First-principles data

With DFT-PBE, we obtain for HfSi₃C₃Sn [#8] a cell volume per atom of 14.5 A^3/atom.
Calculations on Te [Pm-3m] with DFT-PBE yield a cell volume per atom of 32.7 A^3/atom. In experiments on Te (P3121), the volume is 33.94 Å³/atom (diffraction).
Calculations on β-Ga2O3 [C2/m] with DFT-PBE yield a cell volume per atom of 11.0 A^3/atom. Experiment gives it a volume of 10.44 Å³/atom (273 K, diffraction).
Calculations on Zr4Co4Sb3As [P-43m] with RPBE yield a cell volume per atom of 18.8 A^3/atom.